Within HSE06@PBE, a sheet of WMoSe4 is found to have an electron affinity of 3.2 eV.
Within revPBE, TiWO5 [I4mm] (remark: doubtful) is found to have an average electron effective mass of 0.38 m_0.
Within r²SCAN, Ni3Cu3Sn2 [R3m] (at 6 GPa) is found to have a relative volume change of -3.475 %.
Within MACE-MPA-0 (machine-learned potential), NbZrMo2Si8 [Amm2] (remark: doubtful: it relaxed to a cell whose proportions differ from the given one's by over 8%) is found to have a mean atomic volume of 15 Å³/atom.
Within PBEsol, Pb2SnTiO6 [P4/mmm] is found to have a harmonic mean of the directional hole effective masses of 0.469 m_0.
rhombohedral BiFeO3 [R3c] (-2% uniaxial strain along [0001]) was studied in PBEsol, where its calculated minimum direct band gap equals 0.777 eV.
BaCuSnO4 [I4mm] (at 5 GPa) was studied in PBEsol, where its relative volume change equals -3.534 %.
Within PET-MAD-S 1.6 (machine-learned potential), α-GeTe [R3m] (-0.8% biaxial strain in the (0001) plane) is found to have a mean atomic volume of 28 Å³/atom. In the lab, unstrained GeTe (Fm-3m) shows a volume of 26.81 Å³/atom (diffraction).
BaSnO2S [P4/mmm] (at 3 GPa) was studied in SevenNet-l3i5 (machine-learned potential), where its mean atomic volume equals 18 Å³/atom.
HfSSe [P21/m] (+1.6% uniaxial strain along [001], other dimensions held) was studied in HSE06, where its calculated bandgap equals 1.3 eV.
Within optB88-vdW, Li5AgO2S [P4/mmm] (+1.5% uniaxial strain along [100], other dimensions held) is found to have a total energy per atom referenced to zero strain of 0.898 meV atom⁻¹ and a σ_uniaxial (tensile > 0) of 1.404 GPa.
Within LDA, Fe2Co3Ag3 [P4mm] (+1.5% uniaxial strain along [001]) is found to have a mean atomic volume of 13 Å³/atom.
Within PBE+D3, Cd2SSe [P4/mmm] (at 2 GPa) is found to have a mean atomic volume of 21 Å³/atom.
Within PBE, MgZnSSe [P3m1] is found to have a mean atomic volume of 23 Å³/atom.
Ge3Si [R-3m] was studied in PBE, where its unit-cell parameter a equals 4.016 angstrom, its lattice parameter c equals 39.32 angstrom, its mass per unit volume equals 4.462 g/cc, its avg. NN distance r_NN equals 2.438 angstrom, its shortest Si nearest-neighbour distance equals 2.364 angstrom and its largest Si–ligand distance in the first coordination shell equals 2.449 angstrom.
MgZn6O7 [R3m] was studied in rev-vdW-DF2 (remark: doubtful: it includes the strain energy of another functional's geometry), where its heat of formation equals -1.8 eV per atom.